Calculated properties

PBEsol predicts that Co4 Ni2 Pt3 [C2/m] has a magnetic moment of 1.0 μ_B/atom.
PBEsol+SOC gives Ba2VO4 [I4/mmm] a magnetic moment of 0.1 μ_B/atom.
HSE06 gives Co3 Ge1 Ru1 Si3 [R3] a magnetic moment of 0.4 μ_B/atom.
SCAN+rVV10 predicts that CaFe2Si2 [I4/mmm] (+1% uniaxial strain along [100]) has a magnetic moment of 0.8 μ_B/atom.
r2SCAN+SOC predicts that FeMn4 [I4/m] (at 8 GPa) has a magnetic moment of 0.0 μ_B/atom.
r2SCAN+rVV10 gives PbSc2RuO6 [R3] (-1% biaxial strain in the (0001) plane) a magnetic moment of 0.2 μ_B/atom.
r2SCAN predicts that RuGe [P6/mmm] (on the lattice of FeGe) has a magnetic moment of 0.4 μ_B/atom.
PBEsol gives Ir1 Mn1 Nb1 Ru1 [F-43m] (under biaxial strain of +1% in the (111) plane) a magnetic moment of 1.2 μ_B/atom.
PBEsol gives C4 Cr1 Nb3 [Pm-3m] a magnetic moment of 0.3 μ_B/atom.
vdW-DF2 predicts that Ca1 Cr1 Mn1 P2 [I-4m2] (+3% equibiaxial strain in (100), other strain components zero) has a magnetic moment of 0.6 μ_B/atom.
PBEsol+SOC gives Co1 N1 Ni2 Pd1 [P4/mmm] (remark: not the ground state) a magnetic moment of 0.0 μ_B/atom.
r2SCAN+D3(BJ) predicts that Re2MoS5Te [P3m1] has a magnetic moment of 0.1 μ_B/atom.
LDA gives Al1 B1 Ga1 La1 Mn2 [P4mm] a magnetic moment of 0.3 μ_B/atom.
HSE06 predicts that Au1 Co1 Li2 O4 [Pm] has a magnetic moment of 0.0 μ_B/atom.
rVV10 predicts that Br3 Cl1 V1 [Pmn2_1] has a magnetic moment of 0.2 μ_B/atom.
PBEsol+U predicts that wolframite-type NiMoO4 (-3% equibiaxial strain in (001), other strain components zero) (remark: not the ground state) has a magnetic moment of 0.3 μ_B/atom.
PBEsol gives CrCdInF6 [P312] (on the lattice of MoCdInF6) a magnetic moment of 0.3 μ_B/atom.
MVS predicts that Au1 Co2 Fe2 Ti1 [Imm2] (under biaxial strain of -1% in the (001) plane) (remark: doubtful) has a magnetic moment of 1.2 μ_B/atom.
WC gives Heusler MnCo2Si (under biaxial strain of +1.5% in the (110) plane) a magnetic moment of 1.2 μ_B/atom. As measured, unstrained MnCo2Si (Fm-3m) has a saturation moment per atom of 1.235 μB (polycrystal, 4.2 K, magnetisation at 70 kOe).
revTPSS gives RbCrS2 [R3m] (+2% biaxial strain in the (10-10) plane, other dimensions held) a magnetic moment of 0.8 μ_B/atom.
r2SCAN+D3(BJ) predicts that Br1 Cl1 Cu1 [P2/m] has a magnetic moment of 0.3 μ_B/atom.
r2SCAN+rVV10 predicts that Al1 Co1 Ir1 Ti1 [F-43m] (16 GPa) has a magnetic moment of 0.2 μ_B/atom.
r2SCAN+rVV10 gives alpha-Sr2VO4 [I4/mmm] (+2% biaxial strain in the (001) plane) a magnetic moment of 0.1 μ_B/atom.
HSE06 predicts that Eu2PdPtGe6 [Amm2] has a magnetic moment of 1.4 μ_B/atom.
HSE06 gives Gd2O3 [C2/m] (on the lattice of In2O3) a magnetic moment of 2.8 μ_B/atom.
r2SCAN gives Ga1 Pr1 Se2 [Pm] a magnetic moment of 0.5 μ_B/atom.
PBEsol gives Ag2MnInO4 [C2/m] a magnetic moment of 0.0 μ_B/atom.
rev-vdW-DF2 predicts that Cr1 Rh4 [I4/m] (+1% [100] uniaxial strain, lateral dimensions fixed) has a magnetic moment of 0.3 μ_B/atom.
r2SCAN gives Co2FeAl [Fm-3m] (-3.6% uniaxial strain along [001]) a magnetic moment of 1.3 μ_B/atom. Experimentally, unstrained Co2FeAl (L2_1, Fm-3m) has a saturation moment per atom of 1.23 μB.
WC predicts that Cu3Au-type CrPt3 (+1.5% equibiaxial strain in (001), other strain components zero) has a magnetic moment of 0.7 μ_B/atom. In experiments on unstrained CrPt3 (Cu3Au type, Pm-3m), the saturation moment per atom is 0.545 μB (0 K, ordered state).
r2SCAN+rVV10 predicts that Cu2Sb-type MnAlGe (5 GPa) has a magnetic moment of 0.8 μ_B/atom. When MnAlGe (Cu2Sb type, P4/nmm) at ambient pressure is measured, the saturation moment per atom is 0.567 μB.
HSE06 predicts that MnGa2 [P4/mmm] has a magnetic moment of 1.1 μ_B/atom.